DFT results

| Crystal | Space group | System | Method | Volume [Å³/atom] | measured |
|---|---|---|---|---|---|
| Al2BiO6Sc | I-42m | - | r2SCAN+rVV10 | 10 | - |
| Cs4EuMg3F12 | R-3m | - | PBE+U | 18 | - |
| B3 AlP | - | - | PET-OMat-S (machine-learned potential) | 21 | - |
| Ga2H8Mg | P-3m1 | - | DFT (LDA) | 12 | - |
| diamond-cubic Ge | Fd-3m | - | DFT-r2SCAN | 23 | volume 22.63 Å³/atom (298 K, diffraction) |
| O5TaV | Pm | - | DFT-PBEsol | 12 | O5TaV (Pnma): volume 16.19 Å³/atom (diffraction) |
| Ba3O9TaTi2 | P4/mmm | -1.5% [100] uniaxial strain | DFT-PBE | 13 | - |
| MoSi6TiZr | P2 | - | MACE-MPA-0 (machine-learned potential) | 15 | - |
| PbSSeSn | P3m1 | - | rev-vdW-DF2 | 34 | - |
| MoSi | Cmmm | - | DFT-PBEsol | 14 | - |
| S2Ti | P-3m1 | +1.5% biaxial strain parallel to (0001) | DFT (LDA) | 18 | unstrained S2Ti (P-3m1): volume 19.14 Å³/atom (diffraction) |
| CaSb2Zn2 | P-3m1 | at 1.5 GPa | DFT-r2SCAN | 25 | CaSb2Zn2 (P-3m1) at ambient pressure: volume 25.50 Å³/atom (diffraction) |
| Hf3O2Zr3 | C2 | +1% biaxial strain parallel to (001) | DFT-PBE | 18 | - |
| CoMnO6Sr2 | P4/mmm | -1.5% biaxial strain parallel to (110) | DFT-PBE | 11 | - |
| Cu2Li2S4W | I-42m | - | PET-OMat-S (machine-learned potential) | 18 | - |
| TiSi | Cmmm | - | DFT-PBE | 15 | - |
| HfO6Zr2 | Immm | at 16 GPa | DFT-PBEsol | 10 | - |
| O8Ti3Zr | P3m1 | - | rigid-ion Morse (force field) | 26 | - |
| Al2As4BGa | Cm | +0.8% [100] uniaxial strain | GFN1-xTB (tight binding) | 20 | - |
| fcc Cu | - | - | DFT-PBE | 12 | volume 11.81 Å³/atom (diffraction) |
| S3Se2Zn5 | R3m | +2.4% [1-100] uniaxial strain | PET-OMat-S (machine-learned potential) | 22 | - |
| FePd3Co3Al | P-4m2 | - | EAM (force field) | 13 | - |
| Ge7Si9 | Pm | +2.4% biaxial strain parallel to (010) | Tersoff (force field) | 22 | - |
| NbO4V | Cmmm | +3.6% biaxial strain parallel to (001) | MACE-MPA-0 (machine-learned potential) | 12 | - |
| Si2TaZr | P21/m | -2.4% [001] uniaxial strain | PET-OMAD-S (machine-learned potential) | 16 | - |
| NiTi | P4/nmm | at 7.5 GPa | DFT-PBE | 13 | NiTi (P21/m) at ambient pressure: volume 13.64 Å³/atom (diffraction) |
| Li4NbO4 | I4/m | - | PET-OMAD-S (machine-learned potential) | 11 | - |
| CdMgSSe | P3m1 | at 4 GPa | DFT-r2SCAN | 24 | - |
| Co3Mn2Pt3 | Pmm2 | - | PET-OMat-S (machine-learned potential) | 13 | - |
| Ge3Si5Sn4 | Cm | at 4 GPa | DFT-PBEsol | 25 | - |
| GeScSbTe4 | I-4m2 | -0.75% uniaxial strain along [001] | DFT-PBE | 31 | - |
| Sc5Al3N8 | C2/m | - | DFT-r2SCAN | 10 | - |